{"formula": "ordered ZnS0.875Se0.125", "sg": "P3m1", "case": "at a pressure of 5 GPa", "xc": "PBEsol", "average electron effective mass [m₀]": 0.17}
{"formula": "ordered In0.5Ga0.5Se0.5Te0.5", "sg": "Cm", "xc": "PET-OMAD-S+D3(BJ) (machine-learned potential)", "volume [Å³ per atom]": 27.6}
{"formula": "Er2CuAl3", "sg": "R-3m", "case": "+1.6% uniaxial strain along [0001]", "xc": "SevenNet-0 (machine-learned potential)", "strain energy per atom [meV atom⁻¹]": 1.407, "uniaxial stress σ (positive in tension) [GPa]": 1.476}
{"formula": "orthorhombic YCrO3", "xc": "SevenNet-l3i5 (machine-learned potential)", "remark": "not the ground state; without LO-TO splitting", "highest optical phonon frequency at Γ [cm-1]": 667}
{"formula": "FeSi-type RuSi", "sg": "P213", "xc": "WC", "calculated smallest direct gap [eV]": 0.313, "lab value": "band gap 0.31 eV (activated resistivity)"}
{"formula": "TiTaNbAl9", "sg": "Fmm2", "case": "sheared by +4.5% between the [001] and [010] axes", "xc": "PBE", "near-Fermi-level density of states (DOS, window half-width ≈ 0.4 eV) [states/eV per atom]": 0.275, "strain energy per atom [meV atom⁻¹]": 10.10, "shear stress σ_s [GPa]": 4.529}
{"formula": "ordered Ga0.75Al0.25N", "sg": "P-43m", "xc": "LDA", "volume [Å³ per atom]": 10.9}
{"formula": "ordered GaSe0.75S0.25", "case": "2D form", "xc": "HSE06@PBE", "remark": "doubtful", "VBM depth below vacuum [eV]": 6.40}
{"formula": "ordered CoNiGe0.5Si1.5", "sg": "Pm", "case": "(100) biaxial strain, ε = -4.5%", "xc": "MACE-MPA-0 (machine-learned potential)", "volume [Å³ per atom]": 11.7}
{"formula": "Cd6S3SeTe2", "sg": "P3m1", "xc": "LDA", "remark": "doubtful: it includes the strain energy of another functional's geometry", "formation enthalpy [eV atom⁻¹]": -0.51}
{"formula": "AuSn8Sb", "sg": "C222", "case": "(001) biaxial strain, ε = +0.75%", "xc": "PBE", "lattice parameter a [Å]": 6.718, "unit-cell edge length b [Å]": 12.60, "lattice constant c [Å]": 6.738, "ρ [g/cc]": 7.384, "mean nearest-neighbour distance [Å]": 2.956, "shortest Au–X distance (X in the first shell) [Å]": 2.929}
{"formula": "Cs2LiGaH4F2", "sg": "C2/m", "case": "uniaxially strained by +2% along [001], zero transverse strain", "xc": "PBEsol", "mean nearest-neighbour distance [Å]": 2.046, "shortest H–X distance (X in the first shell) [Å]": 1.725, "longest H bond length in the first coordination shell [Å]": 1.725}
{"formula": "Ga5SbAs6", "sg": "P3m1", "xc": "PW91", "remark": "doubtful: it includes the strain energy of another functional's geometry", "formation enthalpy [eV atom⁻¹]": -0.20}
{"formula": "TiMo2", "sg": "Fmmm", "case": "-2% [010] uniaxial strain", "xc": "PBE", "near-Fermi-level density of states (DOS, window half-width ≈ 0.2 eV) [states/eV per atom]": 1.084, "Fermi-surface average of v_F [10⁵ m/s]": 4.460, "strain energy per atom [meV atom⁻¹]": 4.066, "uniaxial stress σ (positive in tension) [GPa]": -3.891}
{"formula": "CsCl-type MgRh", "sg": "Pm-3m", "xc": "PET-MAD-S 1.6 (machine-learned potential)", "polycrystalline longitudinal elastic wave velocity v_l [km/s]": 5.361, "transverse sound velocity v_t of the polycrystalline aggregate [km/s]": 3.105, "Debye temperature from elastic wave velocities [K]": 418.8}
{"formula": "WVS2Se2", "sg": "P3m1", "xc": "PBE+D3(BJ)", "volume [Å³ per atom]": 18.2}